Calculated properties

vdW-DF predicts that Cu2MgSiO4 (C2/m, No. 12) has a formation energy per atom of -1.9 eV atom⁻¹.
AM05 predicts that NaAuF6 (R-3m, No. 166) (pressure: 1.5 GPa) has a theoretical minimum direct band gap of 1.622 eV.
PBEsol predicts that NbMo (Imma, No. 74) has a wavenumber of the lowest-lying optical phonon at the Brillouin zone centre (negative if imaginary) of 187.2 1/cm, a dimensionless electron–phonon coupling λel-ph of 0.296 and a mean free path of electrons at 300 K of 14.65 nm.
r2SCAN predicts that HfThBr8 (I-4m2, No. 119) has a formation energy per atom of -1.8 eV atom⁻¹.
HSE06+D3 predicts that TaOI2 (C2/m, No. 12) has a theoretical bandgap energy of 1.7 eV.
PET-OMat-S (machine-learned potential) predicts that BaCaZn2In2 (P-3m1) has a V/N of 28 A^3/atom.
PBEsol predicts that YAlO3 (Pnma) (-0.8% biaxial strain in the (001) plane) has a theoretical bandgap energy of 5.6 eV.
LDA gives wurtzite InP (P63mc, No. 186) a V/N of 25 A^3/atom. As measured, InP (F-43m) has a volume of 25.41 Å³/atom (diffraction).
PBEsol gives Ba5SrS2Se4 (C2/m, No. 12) a B0 of 43 GPa.
HSE06 predicts that PdAlSb (F-43m, No. 216) has a DOS within ~0.2 eV of EF of 0.229 states/eV per atom and a ⟨vF⟩ of 9.405 10⁵ m/s.
MACE-MPA-0 (machine-learned potential) gives NbMoSi4C6 (Pmm2, No. 25) a formation energy per atom of -0.1 eV atom⁻¹.
r2SCAN gives Sc6Ir3RuTl2 (I4mm, No. 107) a DOS within ~0.4 eV of EF of 0.368 states/eV per atom, an ω_max(Γ) of the simulation cell of 320.9 1/cm and an alloy formation enthalpy from the P4/mmm parent compounds Sc3Ru2Tl and Sc3Ir2Tl of -11.10 meV atom⁻¹.
PBEsol predicts that Ge4SnSe3Te2 (R3m, No. 160) has an electron effective mass of 0.33 m0.
Stillinger-Weber (force field) gives Cd5HgSe4Te2 (P3m1, No. 156) (under uniaxial strain of +1.5% in the [11-20] direction) an E_strain of 1.317 meV atom⁻¹ and a uniaxial normal stress (compression negative) of 0.949 GPa.
mBJ gives Al2BP2As (P3m1, No. 156) ((10-10) plane strained biaxially by -0.5%) a theoretical minimum direct band gap of 1.874 eV.
EAM (force field) gives AgPt2Cu (Pmmm, No. 47) a B0 of 210 GPa.
r2SCAN predicts that SrNiSeO6 (P312) (at 4 GPa) has a theoretical minimum direct band gap of 1.699 eV.
r2SCAN+D3(BJ) gives ZrSHCl (R3m) (-2.4% uniaxial strain along [1-100]) an E_strain of 5.307 meV atom⁻¹ and a uniaxial normal stress (compression negative) of -4.240 GPa.
LDA predicts that CdAs2 (I4122) (+0.8% uniaxial strain along [001]) has a wavenumber of the lowest-lying optical phonon at the Brillouin zone centre (negative if imaginary) of 49.08 1/cm.
PBEsol gives W2N (P63/mmc) (remark: without LO-TO splitting) a maximum zone-center phonon frequency (no LO-TO splitting) of 579 1/cm.
r2SCAN+rVV10 gives Hf2ZrTiO8 (Cmm2, No. 35) ((001) plane strained biaxially by +2.4%) an E_strain of 15.88 meV atom⁻¹ and a mean in-plane stress σ∥ (positive = tensile) of 8.526 GPa.
PET-MAD-S 1.6+D3(BJ) (machine-learned potential) gives KNa3TiS4 (P-43m, No. 215) a Voigt–Reuss–Hill shear modulus of 4.33 GPa, an E_Hill of 12.00 GPa, an elastic constant C11 of 34.39 GPa, an elastic constant C12 of 9.55 GPa, an elastic constant C44 of 1.73 GPa and a Hill-averaged Poisson ratio of 0.388.
optPBE-vdW gives Ta2WMo2C5 (P3m1, No. 156) a DOS within ~0.2 eV of EF of 0.443 states/eV per atom.
PBEsol predicts that FeSi2 (P4/mmm, No. 123) ((001) plane strained biaxially by -0.8%) has a wavenumber of the lowest-lying optical phonon at the Brillouin zone centre (negative if imaginary) of 232.9 1/cm.
LDA predicts that Be2Sn2P3As (C2, No. 5) ((001) plane strained biaxially by -1.2%) has a theoretical minimum direct band gap of 0.909 eV.
r2SCAN gives bronze-phase TiO2 (under uniaxial strain of +1% in the [010] direction) a theoretical minimum direct band gap of 3.370 eV. Experiment gives unstrained TiO2 (anatase, I41/amd) a smallest direct gap of 3.5 eV.
vdW-DF2 gives K2AuF (R-3m) a B0 of 21 GPa.
HSE06 gives InGa2AlSb3As (P1) a density of 5.202 g/cm^3, an average distance from each atom to its closest neighbor of 2.573 Å, a unit-cell parameter a of 6.137 Å, a lattice parameter b of 6.138 Å, a lattice parameter c of 7.485 Å and an average distance d_avg from In to the 4 nearest atoms of 2.765 Å.
r2SCAN+rVV10 predicts that Hf2GeS4Se2 (Cm) (on the lattice of Hf2ZrS4Se2) has a theoretical bandgap energy of 0.5 eV.
WC predicts that MgS (P63/mmc, No. 194) (lattice parameters set to MgSe values) has a theoretical bandgap energy of 2.4 eV.
HSE12s+SOC gives Ba4Mg2BiAsSb2 (Pm, No. 6) a theoretical minimum direct band gap of 0.786 eV.
PBEsol predicts that Fe3GeAl2 (P4/mmm, No. 123) has an elastic constant C13 of 140.2 GPa, an elastic constant C33 of 317.7 GPa, an elastic constant C44 of 138.0 GPa, a largest single-site spin moment (m_max) of 0.626 μ_B, a Hill-averaged Poisson ratio of 0.259 and a polycrystalline longitudinal elastic wave velocity vl of 7.075 km s⁻¹.